First-principles data

formula; symmetry; case; method; remark; result; expt.
Ba3Sr2Pt; Immm; -; DFT-r2SCAN; -; total magnetic moment per atom 0.0 μB per atom; -
a-Ga–Sb–Te–S (6 at.% Ga, 58 at.% Sb, 30 at.% Te and 6 at.% S); -; -; r2SCAN with HSE06's shift; "a learned potential made the glass; this method failed a lab check: Tauc gap, between like materials"; theoretical Tauc optical gap 0.320 eV; -
Ti2CoCu; P4/mmm; -; r2SCAN+SOC; -; "magnetocrystalline anisotropy energy per unit volume -0.036 MJ/m³; magneto-crystalline anisotropy energy E_MCA -0.012 meV per magnetic atom"; -
TlAgSe2; P-31m; -; LAK; -; formation enthalpy -0.1 eV atom⁻¹; -
SrFeGe; P4/nmm; -; r2SCAN+SOC; -; "magnetocrystalline anisotropy energy per unit volume 0.15 MJ/m³; magneto-crystalline anisotropy energy E_MCA 0.066 meV per magnetic atom"; -
AuSb2P; Cm; -; DFT-r2SCAN; -; "EFG V_zz (Au) 13.3 ×10²¹ V/m²; (V_xx − V_yy)/V_zz at the Au site 0.94; Au quadrupolar coupling magnitude 176 MHz; highest-frequency Au NQR line 100 MHz"; -
SbSeI; Pnma; -; revTPSS; -; "lattice parameter along the a axis 8.763 angstrom; b-axis lattice constant 4.124 angstrom; unit-cell parameter c 10.671 angstrom"; a = 8.698, b = 4.127, c = 10.412 Å (structure determination, on the paper's own axes)
Nb4Pt; C2/m; -; DFT-r2SCAN; -; "EFG V_zz (Pt) 3.04 ×10²¹ V/m²; (V_xx − V_yy)/V_zz at the Pt site 0.66"; -
BiScO4; Cmmm; Bi-on-Sc antisite, reservoirs: phases into which the host would decompose; r2SCAN with HSE06 band edges; further charges may be stable; formation energy (E_F = E_g/2) -1.13 eV; -
Ba2Sn3O8; C2/m; Ba-on-Sn antisite, 4h site at (0, 0.26, 0.5), under the most favorable growth conditions for the defect; r2SCAN with HSE06 band edges; further charges may be stable; formation energy (E_F = E_g/2) 4.01 eV; -
NaCrGeSe3; P21/m; -; r2SCAN+SOC; -; "magnetocrystalline anisotropy energy per unit volume 0.0072 MJ/m³; magneto-crystalline anisotropy energy E_MCA 0.0061 meV per magnetic atom"; -
AsTeSe3; P21/m; conduction electrons; HSE06+SOC; -; "S (600 K, doping 1e+18 cm⁻³) 5 μV K⁻¹; S (600 K, doping 1e+19 cm⁻³) 5 μV K⁻¹; S (600 K, doping 1e+21 cm⁻³) 7 μV K⁻¹"; -
Be4TeO7; F-43m; -; DFT-r2SCAN; -; "NLO coefficient d_powder 0.10 pm/V; maximum SHG coefficient d for parallel pump and harmonic polarizations 0.14 pm/V; Miller's ratio 0.011 pm/V"; -
Co3Ni4Pt2; C2/m; -; r2SCAN+SOC; -; "magnetocrystalline anisotropy energy per unit volume 0.85 MJ/m³; magneto-crystalline anisotropy energy E_MCA 0.081 meV per magnetic atom; magnetocrystalline anisotropy field μ₀H_A 2.0 T; magnetic hardness parameter κ 0.99; BH_max limit 220 kJ/m³"; -
BaSr2Te3; P-3m1; -; r2SCAN+rVV10 and r2SCAN; -; h⁺ polaron eff. mass 0.84 m₀; -
HfIrAu; I4mm; 197Au Mössbauer spectrum; DFT-r2SCAN; -; "quadrupole splitting (QS) at the Au site -2.42 mm/s; EFG V_zz (Au) -22.8 ×10²¹ V/m²; (V_xx − V_yy)/V_zz at the Au site 0.00"; -
MgMnCu4In2; P4/mmm; -; r2SCAN+SOC; -; "m_orb(Mn) for M ∥ c 0.010 μB; manganese orbital moment m_orb for S ∥ a 0.009 μB"; -
Zr5CoPb3; P63/mcm; -; r2SCAN+SOC; -; "m_orb(Pb) for M ∥ c 0.004 μB; lead orbital moment m_orb for S ∥ a 0.006 μB"; -
CuTiPSe5; P-1; Mn-for-Cu substitution, 2i, frac. coords. 0.45 0.73 0.86, growth conditions minimizing the defect's E_form; r2SCAN+rVV10 with HSE06 band edges; further charges may be stable; charge-state 0 formation energy (E_F at the VB maximum) 1.22 eV; -
ZrV; P4/nmm; -; r2SCAN+SOC; -; m_orb(Zr) for M ∥ c -0.005 μB; -
Sr6Y2Ga4O15; C2; Eu on Y's site, in the growth that favours it most; r2SCAN with HSE06 band edges; -; formation energy (E_F = E_g/2) 0.11 eV; -
HfPt2Ag; P4/mmm; -; DFT-r2SCAN; -; "EFG V_zz (Hf) 12.1 ×10²¹ V/m²; Hf quadrupolar coupling magnitude 982 MHz; highest-frequency Hf NQR line 210 MHz; EFG V_zz (Pt) -17.4 ×10²¹ V/m²; (V_xx − V_yy)/V_zz at the Pt site 0.00"; -
Rh2AuSn2; P4/mbm; 197Au Mössbauer spectrum; DFT-r2SCAN; -; "quadrupole splitting (QS) at the Au site 1.86 mm/s; EFG V_zz (Au) 17.5 ×10²¹ V/m²; (V_xx − V_yy)/V_zz at the Au site 0.00"; -
α-quartz SiO2; P3221; N-for-O substitution next to a F-for-O substitution; DFT-HSE06; F_O–N_O(+1) is lower with its parts further apart; magnetic moment (q = +1) 1 μB; -